| formula | space group | system | theory | remark | result | experimental value |
|---|---|---|---|---|---|---|
| Ba2MgTe2I2 | I4/mmm, no. 139 | - | PBEsol | - | C13 16.37 GPa; C33 53.42 GPa; C44 1.95 GPa; Poisson's ratio from the Hill-averaged bulk and shear moduli 0.374 | - |
| Cu2GaTlS4 | I-42m, no. 121 | - | MACE-MPA-0 (machine-learned potential) | without LO-TO splitting | highest-frequency Γ mode without LO–TO splitting 297 cm-1 | - |
| Ba3OS2 | P-3m1, no. 164 | under uniaxial strain of +0.8% in the [1-100] direction | PBEsol | without LO-TO splitting | highest-frequency Γ mode without LO–TO splitting 293 cm-1 | - |
| BaCaAg2As2 | P-3m1 | -1% biaxial strain in the (11-20) plane | r²SCAN | - | frequency of the lowest Γ-point optical mode (negative values denote imaginary frequencies) 39.84 cm-1 | - |
| HfWTi2Si4 | Pm | - | r²SCAN | - | cell volume per atom 15.0 Å³/atom | - |
| SrPtSi3 | I4mm | - | PBEsol | - | C33 187.2 GPa; C44 66.24 GPa; isotropically averaged Drude plasma energy 4.696 eV; intraband plasma energy for polarisation parallel to the basal plane 4.986 eV; unscreened plasma frequency along c 4.054 eV; directionally averaged resistivity–mean free path product 16.58 10⁻¹⁶ Ω m² | - |
| CuGa3As2Te2 | P-4m2, no. 115 | - | HSE06 | - | computed minimum direct band gap 0.843 eV | - |
| CuAl7 | Pmmm, no. 47 | - | PBEsol | - | electron-phonon resistivity at 300 K 4.5 μΩ·cm | - |
| Na2TiTeO6 | R3, no. 146 | (0001) biaxial strain, ε = -0.8% | HSE06 | - | cell volume per atom 12.3 Å³/atom | - |
| NbZr2CN2 | Imm2, no. 44 | - | PET-OMAD-S (machine-learned potential) | - | polycrystalline shear modulus in the Voigt-Reuss-Hill approximation 144.1 GPa; modulus of elasticity (Hill average) 362.4 GPa; Poisson's ratio from the Hill-averaged bulk and shear moduli 0.258; vL (polycrystal) 7.658 km/s; transverse acoustic velocity vT in polycrystalline form 4.377 km/s; θD from the mean sound velocity 639.5 K | - |
| Cs2HgGeSe4 | I-42m | -3.6% uniaxial strain along [110] | r²SCAN | without LO-TO splitting | highest-frequency Γ mode without LO–TO splitting 267 cm-1 | - |
| MgAg2Al2 | C2/m | +3.6% biaxial strain in the (001) plane | PET-MAD-S 1.6 (machine-learned potential) | without LO-TO splitting | highest-frequency Γ mode without LO–TO splitting 296 cm-1 | - |
| NaLi2BiCl6 | R3 | - | WC | - | frequency of the lowest Γ-point optical mode (negative values denote imaginary frequencies) 76.45 cm-1 | - |
| Ta5Sn | Cmmm | - | r²SCAN | - | electronic DOS in a window of about ±0.2 eV centered on the Fermi energy 0.621 states/eV per atom; isotropically averaged Drude plasma energy 3.435 eV; directionally averaged resistivity–mean free path product 18.44 10⁻¹⁶ Ω m² | - |
| Ca2SrCl6 | P-62m, no. 189 | - | vdW-DF2 | - | frequency of the lowest Γ-point optical mode (negative values denote imaginary frequencies) -83.53 cm-1 | - |
| VIr2Zn | P4/mmm | - | PBEsol+DMFT | - | highest long-lived on-site d-electron moment in the paramagnetic (PM) phase 0.274 μB; instantaneous d-shell moment (maximum over sites) 1.814 μB; m*/m_band 1.190 | - |
| Ba2SrCaSe4 | P2/m | - | SevenNet-l3i5 (machine-learned potential) | without LO-TO splitting | highest-frequency Γ mode without LO–TO splitting 161 cm-1 | - |
| Mg3HfTi2Ir3Ga3 | Imm2 | - | MACE-MPA-0+D3(BJ) (machine-learned potential) | - | E_f -0.57 eV atom⁻¹ | - |
| CaAl2O4 | P21/m | +2.4% uniaxial strain along [100] | r²SCAN-L | - | cell volume per atom 10.5 Å³/atom | unstrained CaAl2O4 (P21/c): volume 12.76 Å³/atom (diffraction) |
| AlB2-type ZrB2 | - | (10-10) biaxial strain, ε = -0.5% | HSE06 | - | cell volume per atom 10.1 Å³/atom | unstrained ZrB2 (P6/mmm): volume 10.18 Å³/atom (diffraction) |
| MgBe2ZnSe2S2 | P2, no. 3 | - | mBEEF | doubtful: the cell isn't fully relaxed | electron effective mass 0.38 m0 | - |
| MoIr5 | P2/m | - | PBEsol | - | cell volume per atom 14.2 Å³/atom | - |
| NiTiAl2 | P3m1, no. 156 | - | HSE06 | - | C13 67.88 GPa; C33 243.3 GPa; C44 21.73 GPa; Poisson's ratio from the Hill-averaged bulk and shear moduli 0.393; vL (polycrystal) 5.792 km/s; transverse acoustic velocity vT in polycrystalline form 2.432 km/s | - |
| BeSe | P4_2/mnm, no. 136 | - | r²SCAN | - | computed minimum direct band gap 3.874 eV | BeSe (zincblende, F-43m): smallest direct gap 5.5 eV (direct gap at zone centre) |